Calculated properties

Li2PtO2 [No. 71], in the Li2NiO2 lattice | DFT-PBEsol | theoretical smallest direct gap: 1.599 eV
AlBNSb [Cm], -2.25% uniaxial strain along [010] | DFT-r2SCAN | lattice constant a: 16.82 Å | lattice constant b: 3.050 Å | lattice constant c: 4.901 Å | density: 4.600 g/cm³ | mean distance to the nearest neighbour: 1.863 Å | shortest distance from Sb to its first shell of neighbours: 2.247 Å
vacancy-ordered double perovskite potassium hexabromoplatinate(IV), in the K2PtCl6 lattice | DFT-PBE | mean distance to the nearest neighbour: 2.711 Å | mean distance from the Br site to its first shell of neighbours: 2.475 Å
Na5CoSO2 [P4/mmm], -0.5% biaxial strain in the (001) plane | revTPSS | net moment: 0.22 μB/atom
L12 Ni3Fe [No. 221] | DFT-PBEsol | lattice constant a: 3.487 Å | density: 9.086 g/cm³ | mean distance to the nearest neighbour: 2.465 Å | shortest distance from Ni to its first shell of neighbours: 2.465 Å | longest distance from Ni to its first shell of neighbours: 2.465 Å; vs experiment: a = 3.55 Å (cP4)
ordered Hf0.6Ti0.4N [No. 166], under uniaxial strain of -1% in the [0001] direction | DFT-PBEsol | mean transverse strain: 0.297 %
L12 Pd3Sn [Pm-3m] | DFT-PBE (remark: doubtful: differences from other cells or methods may come from unequal k-meshes, smearings or other settings) | bulk modulus: 145 GPa
Sc2Ti2O7 [No. 12] | DFT-PBE (remark: doubtful) | mean electron mass: 2.94 m_e
ordered In0.5Ga0.5N [No. 156], [1-100] axis strained by +1.5%, remaining dimensions unchanged | HSE06@PBE | theoretical band gap: 1.26 eV; vs experiment: In0.5Ga0.5N (alloy, wurtzite, P63mc): band gap 1.75 eV (film, 295 K, optical absorption)
In5Ga3O12 [P1], +2% biaxial strain in the (001) plane, other dimensions held | DFT-PBE | mean electron mass: 0.12 m_e
Fe2PtPd [No. 47] | DFT-PBE | density of states within about 0.2 eV of the Fermi level: 0.682 states/eV per atom | mean Fermi velocity: 4.242 10⁵ m/s | spin polarisation near the Fermi level: -50.20 % | largest spin moment on one atom: 2.944 μB
Cs6ZnSnS6 [No. 8] | PET-MAD-S 1.6 (machine-learned potential) | lowest optical phonon at the zone centre (negative if imaginary): 34.35 cm⁻¹
IrPtSi2 [No. 11], -1% (010) biaxial strain | MACE-MPA-0 (machine-learned potential) | volume: 14.7 Å³/atom
zinc-blende indium arsenide, under uniaxial strain of -1.5% in the [111] direction | DFT (LDA) | energy relative to the unstrained cell: 1.837 meV/atom | uniaxial stress, positive in tension: -1.368 GPa
WReO6 [No. 123], P = 9 GPa | DFT-PBEsol | lattice constant a: 5.287 Å | lattice constant c: 3.737 Å | density: 7.409 g/cm³ | mean distance to the nearest neighbour: 1.856 Å | shortest distance from O to its first shell of neighbours: 1.849 Å | longest distance from O to its first shell of neighbours: 1.890 Å
ordered Ge1.5Si1.5N4 [No. 6], [010] axis strained by -2.25%, remaining dimensions unchanged | DFT (LDA) | mean electron mass: 0.62 m_e